{"compound": "BaZn2P2", "space_group": "P-3m1", "method": "DFT-r2SCAN", "calculated minimum direct band gap [eV]": 1.10}
{"compound": "NaW₂SbO₈", "space_group": "P1", "method": "DFT-r2SCAN", "calculated minimum direct band gap [eV]": 3.55, "calculated band gap with SOC [eV]": 3.26}
{"compound": "LuHfTaO₃", "space_group": "P6̄", "method": "DFT-HSE06", "calculated minimum direct band gap [eV]": 0.68}
{"compound": "Pb₃InTe₄", "space_group": "Fm3̄m", "method": "DFT-HSE06", "calculated minimum direct band gap [eV]": 0.46}
{"compound": "TlCuThTe₃", "space_group": "Pnma", "method": "DFT-HSE06", "calculated minimum direct band gap [eV]": 1.31, "calculated band gap with SOC [eV]": 1.25, "density ρ [g cm⁻³]": 8.06, "energy above the convex hull of competing phases [meV atom⁻¹]": 46}
{"compound": "Ra₃Sn₂O₅S₂", "space_group": "I4/mmm", "method": "DFT-HSE06", "calculated minimum direct band gap [eV]": 1.32}
{"compound": "Ca₂SiO₃(CN₂)", "space_group": "P6̄2m", "method": "PBE0", "calculated minimum direct band gap [eV]": 5.82, "density ρ [g cm⁻³]": 2.59, "energy above the convex hull of competing phases [meV atom⁻¹]": 24}
{"compound": "RbInSb₄", "space_group": "C2", "method": "DFT-HSE06", "calculated minimum direct band gap [eV]": 1.60}
{"compound": "RbB₂AsO₆", "space_group": "I4̄2d", "method": "DFT-HSE06", "calculated minimum direct band gap [eV]": 5.99, "calculated band gap with SOC [eV]": 5.99}
{"compound": "BeSeO₄", "space_group": "C222₁", "method": "r2SCAN+rVV10", "calculated minimum direct band gap [eV]": 4.69}
{"compound": "HgIn2Se4", "space_group": "Fd-3m", "method": "DFT-HSE06", "calculated minimum direct band gap [eV]": 0.64, "measured": "HgIn2Se4 (I-4): band gap 1.58 eV (experimental column of Table 2)"}
{"compound": "InBO₂", "space_group": "P1", "method": "DFT-r2SCAN", "calculated minimum direct band gap [eV]": 0.97}
{"compound": "Ca₃Lu₂Ta₂Mo₃O₂₀", "space_group": "C2/c", "method": "DFT-HSE06", "calculated minimum direct band gap [eV]": 4.80, "density ρ [g cm⁻³]": 6.33, "energy above the convex hull of competing phases [meV atom⁻¹]": 14}
{"compound": "ZnAs2", "space_group": "P21/c", "method": "DFT-HSE06", "calculated minimum direct band gap [eV]": 0.91, "measured": "band gap 0.92 eV"}
{"compound": "CdTiSnSe₄Br₂", "space_group": "P3m1", "method": "DFT-HSE06", "calculated minimum direct band gap [eV]": 1.00}
{"compound": "GaSiS", "space_group": "R3̄m", "method": "r2SCAN+D4", "calculated minimum direct band gap [eV]": 1.42}
{"compound": "In₆MoO₁₂", "space_group": "R3̄", "method": "DFT-HSE06", "calculated minimum direct band gap [eV]": 3.18}
{"compound": "CuBeAlO₃", "space_group": "P3m1", "method": "DFT-HSE06", "calculated minimum direct band gap [eV]": 3.89}
{"compound": "LaAgO₂", "space_group": "R3̄m", "method": "r2SCANh", "calculated minimum direct band gap [eV]": 4.15, "calculated band gap with SOC [eV]": 3.99, "density ρ [g cm⁻³]": 5.97, "energy above the convex hull of competing phases [meV atom⁻¹]": -1}
{"compound": "HgZn3Se4", "space_group": "P-43m", "method": "DFT-HSE06", "calculated minimum direct band gap [eV]": 1.66, "calculated band gap with SOC [eV]": 1.52}
{"compound": "LaDy2BiThO4Te", "space_group": "P4mm", "method": "DFT-HSE06", "remark": "4f levels left out", "calculated minimum direct band gap [eV]": 0.80}
{"compound": "Ba2GaAl3S8", "space_group": "Pm", "method": "DFT-HSE06", "calculated minimum direct band gap [eV]": 4.69}
{"compound": "Li₂BaS₂", "space_group": "I4/mmm", "method": "DFT-HSE06", "calculated minimum direct band gap [eV]": 2.93}
{"compound": "Hf3ZrO8", "space_group": "P1", "method": "DFT-HSE06", "calculated minimum direct band gap [eV]": 6.05, "calculated band gap with SOC [eV]": 5.76}